We ran r2SCANh on Cr2VMoO8 (Cm) and found that its theoretical Eg (direct) is 1.42 eV and its crystallographic density Dx is 5.10 g/cm^3.
We ran PBE on Ti3Co5B2 (P4/mbm) and found that its shear modulus G is 119 GPa and its E is 303 GPa.
We ran r2SCAN+rVV10 on CaHg2I2 (P-3m1) and found that its average volume per atom is 38.1 Å³/atom.
When the CsCl-type ZrZn (211) surface is calculated with r2SCAN, the work function φ is 3.78 eV.
When CoAlO3 (R3c) (ISPIN = 1) is calculated with r2SCAN+U, the K0 is 263 GPa.
When CsAlS2 (P-43m) is calculated with DD-RSH-CAM with spin-orbit coupling, the theoretical band gap Eg is 5.98 eV.
When LiCaAlN2 (P2_1/c) is calculated with r2SCAN+rVV10, the average volume per atom is 11.3 Å³/atom.
When Np2Ir3Sn (P63/mmc) is calculated with r2SCAN, the net spin moment is 0.00 μB/atom.
We ran r2SCAN on Ni2Cu3Zn2 (R-3m) and found that its K0 is 166 GPa.
We ran HSE06 on NaGaO2 (Pna21) and found that its average volume per atom is 13.2 Å³/atom. When it is measured, the volume is 13.12 Å³/atom (diffraction).
We ran r2SCAN on Rb2CrF5 (Cmcm) and found that its net spin moment is 0.00 μB/atom.
We ran G0W0@r2SCAN, before the exciton on BeSO4 (P3121) and found that its theoretical fundamental gap from G0W0 without electron–hole interaction is 10.92 eV.
When Li2HfN2 (P4_2/nmc) is calculated with HSE06, the theoretical Eg (direct) is 4.12 eV.
When LiRh2B2 (Fddd) is calculated with r2SCAN, the crystallographic density Dx is 5.78 g/cm^3, the E_coh is 5.30 eV per atom and the density of states at the Fermi level is 0.185 per eV per atom.
We ran r2SCAN on LiNiI3 (R3c) and found that its average volume per atom is 28.4 Å³/atom.
When U2TeSe2 (Pnma) is calculated with r2SCAN+rVV10, the crystallographic density Dx is 9.19 g/cm^3, the energy above the convex hull of competing phases is 1 meV/atom, the E_coh is 5.45 eV per atom and the density of states at the Fermi level is 0.32 per eV per atom.
We ran r2SCAN+rVV10 on KCo2O4 (P2_1/m) and found that its K0 is 104 GPa.
We ran r2SCAN+U on RbFeF4 (C2/c) and found that its average volume per atom is 15.3 Å³/atom. In the lab, RbFeF4 (Pbcm) shows a volume of 15.10 Å³/atom (diffraction).
We ran r2SCAN on Sc3Ni2PdAl3 (P-62m) and found that its average volume per atom is 16.4 Å³/atom.
When Mn3As2 (F-43m) (double counting: fixed, kelvin: 600) is calculated with PBEsol+DMFT at 600 K with a fixed double counting, paramagnetic, the DMFT gap in the paramagnetic phase is 0.0 eV, the largest dynamically screened local magnetic moment along a single axis in the paramagnetic phase (DMFT) is 3.9 μB and the largest equal-time local moment along one axis in DMFT is 4.03 μB.
When Cd2OS (I-42d) is calculated with HSE06, the average volume per atom is 20.3 Å³/atom.
We ran r2SCAN+rVV10 on CrThRuO6 (P-31c) and found that its largest atomic magnetic moment is 2.26 μB, its μ0M is 0.00 T and its FM stabilisation energy against the most favourable competing order is -107 meV per magnetic atom.
When HgTiO3 (R-3c) is calculated with r2SCANh, the net spin moment is 0.00 μB/atom.
We ran r2SCAN+rVV10 on Hf5Sn2Te4S8 (C2/m) and found that its net spin moment is 0.00 μB/atom.